Within r2SCAN+U, LaFeF6 in P21/m is found to have a calculated Eg^dir of 3.82 eV.
Within r2SCAN+rVV10, Sc₂S₃ (discandium trisulfide) in R-3c, no. 167 is found to have a calculated Eg^dir of 2.04 eV. In the lab, Sc2S3 (Fddd) shows a band gap of 2.53 eV (powder, diffuse reflection spectroscopy).
Y(BH₄)₃ (yttrium tetrahydroborate) in Fm-3c, no. 226 was studied in r2SCANh, where its calculated Eg^dir equals 5.83 eV, its D_calc equals 1.34 g/cm3 and its energy above the convex hull of competing phases equals -89 meV atom⁻¹.
Within r2SCAN+rVV10, Zr2CO2 in C2/m is found to have a calculated Eg^dir of 1.00 eV.
Within r2SCAN+rVV10, HoGaBr6 in C2/m (remark: 4f levels left out) is found to have a calculated Eg^dir of 3.94 eV.
PtIn₂Se₅ in I4₁/amd, no. 141 was studied in r2SCAN+rVV10, where its calculated Eg^dir equals 1.31 eV.
clinopyroxene NaTiSi₂O₆ was studied in HSE, where its calculated Eg^dir equals 2.81 eV.
MgSO₃·5H₂O in P-1, no. 2 was studied in HSE, where its calculated Eg^dir equals 6.54 eV.
SrBr₂F₈ in I-4, no. 82 was studied in HSE, where its calculated Eg^dir equals 5.14 eV.
Within r2SCAN+U, Y₂Mn₂O₅ in Cmcm, no. 63 is found to have a calculated Eg^dir of 3.20 eV.
Cu₃SF in P2₁2₁2₁, no. 19 was studied in r2SCAN+rVV10, where its calculated Eg^dir equals 0.91 eV.
Within HSE, ordered Ga₀.₅Al₀.₅I₂ in I4₁/a, no. 88 is found to have a calculated Eg^dir of 3.62 eV, a D_calc of 3.15 g/cm3 and an energy above the convex hull of competing phases of 50 meV atom⁻¹.
K₃Au₃Bi₂ in R-3m, no. 166 was studied in HSE, where its calculated Eg^dir equals 1.23 eV and its calculated fundamental gap including spin–orbit effects equals 0.77 eV.
LaCoThS₅ in Cc, no. 9 was studied in r2SCAN+rVV10, where its calculated Eg^dir equals 0.61 eV.
GaSiBO₅ in P1, no. 1 was studied in r²SCAN, where its calculated Eg^dir equals 3.95 eV.
RbK₂LiGe₂Si₂ in Pmmn, no. 59 was studied in HSE, where its calculated Eg^dir equals 2.09 eV and its calculated fundamental gap including spin–orbit effects equals 1.96 eV.
NaFe5O8 in P4332 was studied in r2SCAN+U, where its calculated Eg^dir equals 2.49 eV.
Within HSE, VTe₂ (vanadium(IV) telluride) in Pnnm, no. 58 is found to have a calculated Eg^dir of 1.08 eV.
Within r2SCAN+rVV10, B₂O₂S in P2₁/c, no. 14 is found to have a calculated Eg^dir of 4.22 eV.
Within HSE, LiMn₃AlO₈ in R-3m, no. 166 is found to have a calculated Eg^dir of 3.86 eV, a D_calc of 4.21 g/cm3 and an energy above the convex hull of competing phases of 54 meV atom⁻¹.
YAg₃PdO₄ in Cmce, no. 64 was studied in HSE, where its calculated Eg^dir equals 1.59 eV and its D_calc equals 7.34 g/cm3.
Within r²SCAN, Ag₃(HSeO₄)(SeO₄) in P1, no. 1 is found to have a calculated Eg^dir of 1.61 eV.
Y4N2SeS2 in C2/m was studied in HSE, where its calculated Eg^dir equals 2.35 eV.
Within HSE, Li2AgSiO4 in P42/m is found to have a calculated Eg^dir of 2.18 eV.
La₂CuMnO₆ in P-1, no. 2 was studied in HSE, where its calculated Eg^dir equals 2.67 eV.
Within r²SCAN, SrLa₃SbSe₄ in Cm, no. 8 is found to have a calculated Eg^dir of 1.13 eV.
Within r2SCAN+rVV10, TaC₂O₆ in P-3, no. 147 is found to have a calculated Eg^dir of 3.67 eV.
ZnGa₂SnN₄ in Pc, no. 7 was studied in HSE, where its calculated Eg^dir equals 2.14 eV.
In₃AsS₆ in Cm, no. 8 was studied in r2SCAN+rVV10, where its calculated Eg^dir equals 1.11 eV.
Within GGA-PBEsol, marcasite-type FeSe2 in Pnnm is found to have a calculated Eg^dir of 0.89 eV.
Within HSE, LiBiO₂ in Fdd2, no. 43 is found to have a calculated Eg^dir of 1.71 eV.
Within r²SCAN, Sr3ZrO5 in Pnma is found to have a calculated Eg^dir of 4.20 eV.